Ge₇S₂SeTe₄ (R3m, No. 160) was studied in r2SCAN meta-GGA, where its lattice constant a equals 4.037 Å, its c-axis length equals 75.40 Å, its mass density equals 5.439 g/cm3 and its mean nearest-neighbor separation equals 2.705 Å.
PdCu₂Sn₄ (R3̄m, No. 166) was studied in r2SCAN meta-GGA, where its lattice constant a equals 4.277 Å, its c-axis length equals 27.03 Å, its mass density equals 8.242 g/cm3 and its mean nearest-neighbor separation equals 2.675 Å.
InGeAsS (P3m1, No. 156) was studied in r2SCAN+D3(BJ), where its lattice constant a equals 3.822 Å, its c-axis length equals 7.968 Å, its mass density equals 4.851 g/cm3 and its mean nearest-neighbor separation equals 2.488 Å.
Within r2SCAN meta-GGA, Cd₂YBiO₆ (R3, No. 146) is found to have a lattice constant a of 5.688 Å, a c-axis length of 14.89 Å, a mass density of 7.388 g/cm3 and a mean nearest-neighbor separation of 2.145 Å.
Within r2SCAN meta-GGA, TaRh₂ (Cmmm, No. 65) (under biaxial strain of +1.6% in the (001) plane) is found to have a lattice constant a of 3.974 Å, a unit cell dimension b of 12.19 Å, a c-axis length of 3.747 Å, a mass density of 14.16 g/cm3, a mean nearest-neighbor separation of 2.692 Å and a min. Ta–1NN distance of 2.649 Å.
Within r2SCAN meta-GGA, SnS₂ (I4̄2d, No. 122) is found to have a lattice constant a of 5.924 Å, a c-axis length of 9.895 Å, a mass density of 3.497 g/cm3, a mean nearest-neighbor separation of 2.411 Å and an average distance d_avg from Sn to the 4 nearest atoms of 2.411 Å. In the lab, SnS2 (α) shows a density of 4.5 g/cm³.
Within r2SCAN meta-GGA, InSnSb2 (R-3m) is found to have a lattice constant a of 4.311 Å, a c-axis length of 21.29 Å, a mass density of 6.936 g/cm3 and a mean nearest-neighbor separation of 3.056 Å.
Within r2SCAN meta-GGA, Cs₂TeCl₄I₂ (I4/mmm, No. 139) (under 3 GPa) is found to have a lattice constant a of 7.672 Å, a c-axis length of 9.899 Å, a mass density of 4.497 g/cm3, a mean nearest-neighbor separation of 2.869 Å, a min. I–1NN distance of 2.890 Å and a maximum first-shell I–neighbour separation r_max of 2.890 Å.
Within r2SCAN meta-GGA, TiPd₂In (P4/mmm, No. 123) is found to have a lattice constant a of 3.251 Å, a c-axis length of 6.320 Å, a mass density of 9.336 g/cm3 and a mean nearest-neighbor separation of 2.741 Å.
CdPbF₆ (R3̄, No. 148) (under biaxial strain of +3% in the (0001) plane) was studied in r2SCAN meta-GGA (remark: doubtful), where its lattice constant a equals 5.471 Å and its out-of-plane strain normal to (0001) equals -2.229 %.
SnClI (Pnma, No. 62) was studied in r2SCAN+rVV10, where its lattice constant a equals 8.526 Å, its unit cell dimension b equals 4.384 Å, its c-axis length equals 10.14 Å, its mass density equals 4.926 g/cm3 and its mean nearest-neighbor separation equals 2.769 Å. Experiment gives SnClI (Pnma) a = 8.42, b = 4.43, c = 10.04 Å (X-ray diffraction, on the paper's own axes).
LaBiAl₂O₆ (Imm2, No. 44) was studied in r2SCAN meta-GGA, where its lattice constant a equals 5.377 Å, its unit cell dimension b equals 7.542 Å, its c-axis length equals 5.424 Å, its mass density equals 7.518 g/cm3 and its mean nearest-neighbor separation equals 1.984 Å.
L12 Ag₃In (-1% [111] uniaxial strain) was studied in r2SCAN meta-GGA (remark: doubtful: the k-mesh, or the interpolation on it, may be too coarse), where its lattice constant a equals 4.187 Å, its mass density equals 9.919 g/cm3, its mean nearest-neighbor separation equals 2.946 Å, its min. Ag–1NN distance equals 2.946 Å, its maximum first-shell Ag–neighbour separation r_max equals 2.975 Å and its ⟨ε⊥⟩ equals 0.448 %. When unstrained Ag3In (Pm-3m) is measured, a = 4.144 Å (diffraction).
MgCd₂S₃ (P3̄m1, No. 164) was studied in r2SCAN meta-GGA, where its lattice constant a equals 3.800 Å, its c-axis length equals 9.323 Å, its mass density equals 4.917 g/cm3, its mean nearest-neighbor separation equals 2.673 Å, its min. Mg–1NN distance equals 2.635 Å and its maximum first-shell Mg–neighbour separation r_max equals 2.635 Å.
ScRuCo2C (P4/mmm) was studied in r2SCAN meta-GGA, where its lattice constant a equals 3.836 Å, its c-axis length equals 4.023 Å, its mass density equals 7.738 g/cm3, its mean nearest-neighbor separation equals 2.096 Å and its average distance d_avg from Sc to the 12 nearest atoms equals 2.757 Å.
Rb2K2SeS (Pmn21) (+1% biaxial strain in the (010) plane) was studied in r2SCAN meta-GGA, where its lattice constant a equals 5.141 Å, its unit cell dimension b equals 8.320 Å, its c-axis length equals 9.730 Å, its mass density equals 2.874 g/cm3, its mean nearest-neighbor separation equals 3.276 Å and its min. K–1NN distance equals 3.165 Å.
LaZnAl₂Si (I4mm, No. 107) was studied in r2SCAN meta-GGA, where its lattice constant a equals 4.256 Å, its c-axis length equals 10.71 Å, its mass density equals 4.903 g/cm3 and its mean nearest-neighbor separation equals 2.641 Å.
V₆Mo (R3̄, No. 148) (under biaxial strain of -1.5% in the (0001) plane) was studied in r2SCAN meta-GGA, where its lattice constant a equals 11.02 Å, its c-axis length equals 2.690 Å, its mass density equals 7.066 g/cm3, its mean nearest-neighbor separation equals 2.515 Å, its min. V–1NN distance equals 2.504 Å and its maximum first-shell V–neighbour separation r_max equals 3.035 Å.
Within r2SCAN meta-GGA, La3Tl2 (Immm) is found to have a lattice constant a of 5.169 Å, a unit cell dimension b of 7.411 Å, a c-axis length of 8.664 Å, a mass density of 8.260 g/cm3, a mean nearest-neighbor separation of 3.218 Å and an average distance d_avg from Tl to the 9 nearest atoms of 3.386 Å.
Within r2SCAN meta-GGA, MgZn2WN4 (I-42m) is found to have a lattice constant a of 4.701 Å, a c-axis length of 8.984 Å, a mass density of 6.605 g/cm3 and a mean nearest-neighbor separation of 1.942 Å.
L12 Fe₃Ga (Pm3̄m, No. 221) was studied in r2SCAN meta-GGA, where its lattice constant a equals 3.641 Å, its mass density equals 8.162 g/cm3, its mean nearest-neighbor separation equals 2.575 Å, its min. Ga–1NN distance equals 2.575 Å and its maximum first-shell Ga–neighbour separation r_max equals 2.575 Å. In experiments on Fe3Ga (Pm-3m), a = 3.701 Å (diffraction).
Within HSE06 hybrid DFT, Zr2N2Se (C2/m) is found to have a lattice constant a of 3.633 Å, a c-axis length of 6.632 Å, a mass density of 6.338 g/cm3, a mean nearest-neighbor separation of 2.295 Å and an average distance d_avg from Zr to the 4 nearest atoms of 2.146 Å.
Within HSE06 hybrid DFT, SiO2 (P21/c) is found to have a lattice constant a of 8.711 Å, a unit cell dimension b of 5.058 Å, a c-axis length of 10.05 Å, a mass density of 2.189 g/cm3, a mean nearest-neighbor separation of 1.608 Å and an interaxial angle β in the conventional cell of 124.6 °. Measurements on SiO2 (amorphous, fused quartz) find a density of 2200 kg/m³ (298 K).
wurtzite ZnSe (P6₃mc, No. 186) (under biaxial strain of +2% in the (112̄0) plane) was studied in r2SCAN meta-GGA, where its lattice constant a equals 4.044 Å, its c-axis length equals 6.705 Å, its mass density equals 5.138 g/cm3, its mean nearest-neighbor separation equals 2.466 Å, its min. Se–1NN distance equals 2.466 Å and its maximum first-shell Se–neighbour separation r_max equals 2.490 Å. In experiments on unstrained ZnSe (wurtzite, P63mc), a = 4.003, c = 6.54 Å and the density is 5.26 g/cm³ (300 K).
SrCuBiSe3 (P21/m) was studied in r2SCAN meta-GGA, where its lattice constant a equals 8.776 Å, its unit cell dimension b equals 4.128 Å, its c-axis length equals 9.021 Å, its mass density equals 6.217 g/cm3, its mean nearest-neighbor separation equals 2.752 Å and its interaxial angle β in the conventional cell equals 102.6 °.
Within r2SCAN meta-GGA, AlAs (P42/mnm) is found to have a lattice constant a of 6.891 Å, a c-axis length of 4.034 Å, a mass density of 3.534 g/cm3, a mean nearest-neighbor separation of 2.441 Å, a min. As–1NN distance of 2.441 Å and a maximum first-shell As–neighbour separation r_max of 2.476 Å. As measured, AlAs (F-43m) has a density of 3.79 g/cm³ (298 K).
Within r2SCAN meta-GGA, SrSc₂O₄ (Cmcm, No. 63) is found to have a lattice constant a of 3.179 Å, a unit cell dimension b of 10.45 Å, a c-axis length of 10.60 Å, a mass density of 4.557 g/cm3 and a mean nearest-neighbor separation of 2.145 Å. As measured, SrSc2O4 (Pnma) has a density of 4.59 g/cm³.
Within r2SCAN meta-GGA, CaAl2C2 (P-3m1) (at 4 GPa) is found to have a lattice constant a of 3.431 Å, a c-axis length of 6.186 Å, a mass density of 3.109 g/cm3, a mean nearest-neighbor separation of 2.163 Å, a min. C–1NN distance of 2.037 Å and a maximum first-shell C–neighbour separation r_max of 2.144 Å.
PdAgO₂ (P2/m, No. 10) was studied in r2SCAN meta-GGA, where its lattice constant a equals 6.204 Å, its unit cell dimension b equals 3.021 Å, its c-axis length equals 6.338 Å, its mass density equals 7.747 g/cm3, its mean nearest-neighbor separation equals 2.047 Å and its interaxial angle β in the conventional cell equals 117.3 °.
Within r2SCAN meta-GGA, Sc3InN4 (Cmmm) is found to have a lattice constant a of 6.388 Å, a unit cell dimension b of 9.110 Å, a c-axis length of 3.216 Å, a mass density of 5.425 g/cm3 and a mean nearest-neighbor separation of 2.245 Å.
Within r2SCAN meta-GGA, Mg3NCl2I (Pm) is found to have a lattice constant a of 6.510 Å, a unit cell dimension b of 3.761 Å, a c-axis length of 6.748 Å, a mass density of 2.864 g/cm3, a mean nearest-neighbor separation of 2.231 Å and an interaxial angle β in the conventional cell of 92.11 °.
Within r2SCAN meta-GGA, Cu2CdSiS4 (Pmn21) (at 7.5 GPa) is found to have a lattice constant a of 7.428 Å, a unit cell dimension b of 6.237 Å, a c-axis length of 6.107 Å, a mass density of 4.646 g/cm3, a mean nearest-neighbor separation of 2.183 Å and a min. Cd–1NN distance of 2.475 Å. Experiment gives Cu2CdSiS4 (Pmn21) a = 7.609, b = 6.481, c = 6.249 Å (single crystal, 296 K, single-crystal XRD, on the paper's own axes). Experiment gives Cu2CdSiS4 (orthorhombic, Pmn21) at ambient pressure a density of 4.27 g/cm³ (X-ray density).